When the (1 1 0) facet of thortveitite-type Zn<sub>2</sub>V<sub>2</sub>O<sub>7</sub> (film 5.0 angstroms in thickness) is calculated with GGA-PBEsol, the surface formation energy is 0.42 J m⁻².

We ran PET-OMat-S (machine-learned potential) on the (1 0 0) facet of VMoCo<sub>2</sub>Si<sub>2</sub> (Pmn2<sub>1</sub>) (film 3.5 angstroms in thickness) and found that its surface formation energy is 2.60 J m⁻².

We ran GGA-PBE on a neutral N-on-C antisite in Ti4CN3 (Pmmm) (32-atom cell) and found that its mean density of states in a window of roughly ±0.4 eV centred on E<sub>F</sub> is 0.377 states/eV per atom.

When ordered RuNiSn<sub>0.5</sub>Ge<sub>0.5</sub>Si (Pm) is calculated with GGA-PBE, the enthalpy of formation is -0.34 eV/atom.

We ran r²SCAN on Ru substituting for Os (Ru<sub>Os</sub>) in ThOs<sub>2</sub>Si<sub>2</sub> (I4/mmm) (1/10 substitution) and found that its a-axis lattice constant is 4.224 Å, its length of lattice vector c is 9.754 Å, its doped-site bond distance d<sub>avg</sub>, averaged over the 4 nearest neighbours is 2.398 Å and its per-atom volume change ΔV/V<sub>0</sub> is -0.081 %.

When InBr (Cmcm) is calculated with GGA-PBE, the mean atomic volume is 34.2 Å^3/atom. Experimentally, it has a volume of 32.67 Å³/atom (diffraction).

When MgCO<sub>3</sub> (Pnma) is calculated with revTPSS (remark: doubtful: it includes the strain energy of another functional's geometry), the enthalpy of formation is -2.01 eV/atom. Experiment gives MgCO3 (trigonal, R-3c) a formation enthalpy of -1096 kJ/mol.

We ran WC on the (010) surface of HfTiSi2 (P21/m) (3.7 Å film) and found that its vacuum work function is 3.97 eV.

When the (11-20) facet of ordered Mg<sub>0.25</sub>Zn<sub>0.75</sub>S<sub>0.5</sub>Se<sub>0.5</sub> (P3m1) (film 4.0 angstroms in thickness) is calculated with PET-OMat-S (machine-learned potential), the surface formation energy is 0.26 J m⁻².

When the (0001) facet of FeCo<sub>2</sub> (P-3m1) (film 12.3 angstroms in thickness) is calculated with PW91 (remark: doubtful: it includes the strain energy of another functional's geometry), the surface formation energy is 2.20 J m⁻².

When the (0 0 1) facet of IrPt<sub>4</sub> (I4/m) (film 7.9 angstroms in thickness) is calculated with LDA, the mean density of states in a window of roughly ±0.2 eV centred on E<sub>F</sub> is 1.604 states/eV per atom.

When ordered Cd<sub>0.5</sub>Zn<sub>0.5</sub>O (Pmc2<sub>1</sub>) is calculated with LDA, the mean atomic volume is 13.4 Å^3/atom.

We ran GGA-PBE on SnSi<sub>5</sub> (P3m1) and found that its mean atomic volume is 22.8 Å^3/atom.

When Zn substituting for In (Zn<sub>In</sub>) in InAl<sub>2</sub>N<sub>2</sub>As (I-4m2) (1/5 substitution) is calculated with LDA, the a-axis lattice constant is 3.394 Å, the length of lattice vector c is 15.48 Å, the doped-site bond distance d<sub>avg</sub>, averaged over the 4 nearest neighbours is 2.055 Å and the per-atom volume change ΔV/V<sub>0</sub> is -2.384 %.

When the (0 1 0) facet of ordered PtGe<sub>0.5</sub>Si<sub>0.5</sub> (P2<sub>1</sub>/m) (film 7.3 angstroms in thickness) is calculated with GGA-PBEsol, the mean nearest-neighbour distance is 2.401 Å, the film thickness (nucleus to nucleus) is 5.850 Å and the shortest interatomic distance d<sub>min</sub> is 2.352 Å.

We ran r²SCAN on Ga substituting for Cu in CuTi2S4 (I41/amd) (1 in 4) (remark: doubtful) and found that its mean density of states in a window of roughly ±0.4 eV centred on E<sub>F</sub> is 0.556 states/eV per atom.